Calculated properties

Q: What does GGA-PBE give for TiZr2NbSi4 (space group Pmm2)?
A: The density of states within about 0.2 eV of the Fermi level is 0.533 states/eV per atom.

Task: estimate the DFT-LDA result for Ru2PtNi (space group P2/m) (at 5 GPa).
Answer: density of states within about 0.2 eV of the Fermi level 1.395 states/eV per atom and mean Fermi velocity 3.245 10⁵ m/s

Task: estimate the r2SCAN+rVV10 result for Mo (space group Fm-3m).
Answer: density of states within about 0.2 eV of the Fermi level 1.226 states/eV per atom and mean Fermi velocity 5.508 10⁵ m/s

Q: What does GGA-PBEsol give for GeSiCSn (space group Cm)?
A: The density of states within about 0.2 eV of the Fermi level is 0.310 states/eV per atom.

Task: estimate the optB88-vdW result for Sn2GeSi (space group Pmm2) (remark: doubtful).
Answer: density of states within about 0.2 eV of the Fermi level 0.072 states/eV per atom

Task: estimate the GGA-PBE result for NiSi2 (space group Fm-3m).
Answer: density of states within about 0.2 eV of the Fermi level 0.304 states/eV per atom, mean Fermi velocity 6.913 10⁵ m/s, shear modulus (Hill average) 47.33 GPa, Young's modulus (Hill average) 128.0 GPa, elastic constant C11 179.4 GPa and elastic constant C12 126.2 GPa

Q: What does WC give for ZrTiSi2 (space group Pmc21)?
A: The density of states within about 0.2 eV of the Fermi level is 0.293 states/eV per atom.

Q: What does GGA-PBE give for KBiNb2O6 (space group P4/mmm)?
A: The density of states within about 0.2 eV of the Fermi level is 0.436 states/eV per atom.

Q: What does LAK give for L10 NiPd?
A: The density of states within about 0.2 eV of the Fermi level is 1.120 states/eV per atom, the mean Fermi velocity is 3.397 10⁵ m/s, the spin polarisation near the Fermi level is -78.80 % and the largest spin moment on one atom is 1.047 μB.

Q: What does GGA-PBE give for HfVO4 (space group R-3m)?
A: The density of states within about 0.2 eV of the Fermi level is 0.465 states/eV per atom, the spin polarisation near the Fermi level is 100 % and the largest spin moment on one atom is 1.242 μB.

Task: estimate the GGA-PBEsol result for AgCrF3 (space group I4/mcm) (spins ferromagnetic).
Answer: density of states within about 0.2 eV of the Fermi level 0.277 states/eV per atom, spin polarisation near the Fermi level 78.13 % and largest spin moment on one atom 3.493 μB

Q: What does DFT-LDA give for a 2D slab of Ti2Sn2S7Se (+3.2% uniaxial strain along a shortest lattice vector)?
A: The density of states within about 0.2 eV of the Fermi level is 0.151 states/eV per atom and the uniaxial stress, positive in tension is 1.963 N/m.

Task: estimate the GGA-PBEsol result for Co3Sn3Si (space group Cm) (-1% biaxial strain in the (001) plane).
Answer: density of states within about 0.2 eV of the Fermi level 0.598 states/eV per atom, energy relative to the unstrained cell 1.753 meV/atom and mean in-plane stress, positive in tension -1.810 GPa

Task: estimate the DFT-LDA result for L10 NiCu (-1% uniaxial strain along [110]) (remark: doubtful).
Answer: density of states within about 0.2 eV of the Fermi level 1.075 states/eV per atom

Task: estimate the WC result for Zr3Co3GeSi2 (space group P-62m).
Answer: density of states within about 0.2 eV of the Fermi level 0.713 states/eV per atom, spin polarisation near the Fermi level 7.14 % and largest spin moment on one atom 0.280 μB

Task: estimate the LAK result for In5Bi3 (space group R3m).
Answer: density of states within about 0.2 eV of the Fermi level 0.432 states/eV per atom

Q: What does GGA-PBE give for YZr (space group P-6m2)?
A: The density of states within about 0.2 eV of the Fermi level is 1.495 states/eV per atom and the mean Fermi velocity is 2.547 10⁵ m/s.

Task: estimate the WC result for InAgO (space group P4/mmm).
Answer: density of states within about 0.2 eV of the Fermi level 0.223 states/eV per atom and mean Fermi velocity 5.603 10⁵ m/s

Task: estimate the GGA-PBE result for SiMoN2 (space group P3m1).
Answer: density of states within about 0.2 eV of the Fermi level 0.116 states/eV per atom

Task: estimate the LAK result for Zr5C2N3 (space group R-3m).
Answer: density of states within about 0.2 eV of the Fermi level 0.239 states/eV per atom

Q: What does RPBE give for CuAu-type NiPt?
A: The density of states within about 0.2 eV of the Fermi level is 1.461 states/eV per atom, the mean Fermi velocity is 3.251 10⁵ m/s, the spin polarisation near the Fermi level is -63.53 % and the largest spin moment on one atom is 0.789 μB.
Experiment gives Ni0.5Pt0.5 (alloy, Fm-3m) an ordered moment of 0.28 μB (for Ni, magnetic diffuse neutron scattering).

Task: estimate the GGA-PBEsol result for C15 TaV2 (space group Fd-3m) (+1.6% uniaxial strain along [111]).
Answer: density of states within about 0.2 eV of the Fermi level 1.272 states/eV per atom, energy relative to the unstrained cell 0.827 meV/atom and uniaxial stress, positive in tension 1.639 GPa

Q: What does GGA-PBE give for RbC8 (space group P6/mmm) (+3% biaxial strain in the (0001) plane)?
A: The density of states within about 0.2 eV of the Fermi level is 0.242 states/eV per atom, the energy relative to the unstrained cell is 44.40 meV/atom and the mean in-plane stress, positive in tension is 16.69 GPa.

Q: What does r²SCAN give for WAl (space group P4/mmm)?
A: The density of states within about 0.2 eV of the Fermi level is 0.509 states/eV per atom and the mean Fermi velocity is 8.053 10⁵ m/s.

Task: estimate the GGA-PBE result for NbMoS3 (space group P2_1/m).
Answer: density of states within about 0.2 eV of the Fermi level 0.361 states/eV per atom

Task: estimate the r²SCAN result for Al2AsSb (space group P4/mmm) (at 4 GPa).
Answer: density of states within about 0.2 eV of the Fermi level 0.470 states/eV per atom

Q: What does GGA-PBE give for Fe6CoPt (space group P4/mmm) (-3.6% uniaxial strain along [110], other dimensions held)?
A: The density of states within about 0.2 eV of the Fermi level is 0.631 states/eV per atom, the spin polarisation near the Fermi level is -42.16 %, the largest spin moment on one atom is 2.705 μB, the energy relative to the unstrained cell is 14.06 meV/atom and the uniaxial stress, positive in tension is -10.35 GPa.

Task: estimate the DFT-LDA result for TaMoSSe3 (space group P3m1).
Answer: density of states within about 0.2 eV of the Fermi level 0.452 states/eV per atom

Task: estimate the GGA-PBEsol result for Zr2CN (space group R-3m) (remark: doubtful: the k-mesh, or the interpolation on it, may be too coarse).
Answer: density of states within about 0.2 eV of the Fermi level 0.249 states/eV per atom

Q: What does optB88-vdW give for NbNiSi (space group F-43m)?
A: The density of states within about 0.2 eV of the Fermi level is 0.966 states/eV per atom, the mean Fermi velocity is 2.999 10⁵ m/s, the shear modulus (Hill average) is 66.82 GPa, the Young's modulus (Hill average) is 177.8 GPa, the elastic constant C11 is 256.4 GPa and the elastic constant C12 is 134.4 GPa.

Q: What does r²SCAN give for ZrTiTa2Si4 (space group Pmm2)?
A: The density of states within about 0.2 eV of the Fermi level is 0.449 states/eV per atom.

Q: What does RPBE give for TiNbSi2 (space group Pmm2)?
A: The density of states within about 0.2 eV of the Fermi level is 0.581 states/eV per atom and the mean Fermi velocity is 4.538 10⁵ m/s.